Computed values

MgNiH3 [Pm-3m, #221]; the RPA on formation and cohesion (on PBE's orbitals); formation energy by the RPA: -0.09 eV per atom; cohesive energy by the RPA: 2.57 eV per atom
Be2NH [R-3m]; the RPA on formation and cohesion (on PBE's orbitals); formation energy by the RPA: -0.74 eV per atom; cohesive energy by the RPA: 4.12 eV per atom
rock-salt ScSb [Fm-3m]; the RPA on formation and cohesion (on PBEsol's orbitals); formation energy by the RPA: -1.05 eV per atom; cohesive energy by the RPA: 4.22 eV per atom; vs measured: formation enthalpy = -224 kJ/mol (298 K, direct synthesis calorimetry), cohesive energy = 774 kJ/mol, or 4.01 eV per atom (heats of formation)
Ni2AlSi [P4/mmm, #123]; the RPA on formation and cohesion (on PBEsol's orbitals); formation energy by the RPA: -0.44 eV per atom
TiPd2Al3 [P4/mmm, #123]; the RPA on formation and cohesion (on PBEsol's orbitals) (remark: from hcp Ti); formation energy by the RPA: -0.74 eV per atom
LiNbN2 [I41/amd, #141]; the RPA on formation and cohesion (on PBEsol's orbitals); formation energy by the RPA: -0.94 eV per atom
L12 ZrIr3; the RPA on formation and cohesion (on PBE's orbitals); formation energy by the RPA: -0.79 eV per atom; cohesive energy by the RPA: 7.49 eV per atom
L12 LaTl3 [Pm-3m]; the RPA on formation and cohesion (on PBEsol's orbitals); formation energy by the RPA: -0.39 eV per atom; vs measured: formation enthalpy = -181 kJ/mol (AuCu3 type, 298 K, calorimetry)